crystal; space group; system; theory; remark; ionization potential (IP) [eV]; experiment
rutile O2Ti; -; (100)-oriented surface, 11.6 Å film; DFT-HSE06; -; 8.7; O2Ti (P42/mnm): ionisation energy 8.2 eV ((110) face)
MoS5SeW2; -; two-dimensional crystal; DFT-PBEsol; doubtful; 5.9; -
B2 IRb; -; (110)-oriented surface, 15.4 Å film; PBE+D4; -; 4.9; IRb (Fm-3m): ionisation energy 7.3 eV (photoemission threshold)
SSeW; R3m; two-dimensional crystal, 2 layers; HSE06@PBE; doubtful; 5.8; -
matlockite-type BrFPb; -; two-dimensional crystal, 2 layers; vdW-DF; -; 7.4; -
Cd4HgTe5; Imm2; (100)-oriented surface, 9.2 Å film; DFT-PBEsol; -; 5.2; -
AlO2Rb; Pna21; (010)-oriented surface, 4.0 Å film; DFT-PBEsol; -; 4.2; -
BiI2LaO2; P4mm; two-dimensional crystal, 1 layer; PBE+D4; doubtful; 6.4; -
Sn2GeSeTe2; P3m1; (11-20) surface, 6.5 Å film; HSE06@PBE; -; 4.9; -
As2In5P3; I-4m2; (100)-oriented surface, 4.3 Å film; WC; -; 5.1; -
TiSeS; -; sheet; DFT-r2SCAN; -; 6.4; -
CaFH; F-43m; (110)-oriented surface, 11.5 Å film; DFT-HSE06; -; 5.7; -
BaCd2Sb2; -; thin film exposing the (10-11) face, about 7 Å thick (on the ordered crystal's own axes), with Sr for the outermost Ba; DFT (LDA); -; 4.3; -
α-OSn; P4/nmm; two-dimensional crystal, 1 layer; DFT-r2SCAN; -; 5.7; OSn (P4/nmm): ionisation energy 4.65 eV (film, p-type, measured in air, photoelectron spectroscopy in air)
Bi2Sb2SeTe5; -; two-dimensional crystal; DFT-HSE06; doubtful; 5.7; -
Sb2Se2SnTe2; R3m; two-dimensional crystal, 1 layer; DFT-HSE06; doubtful; 5.3; -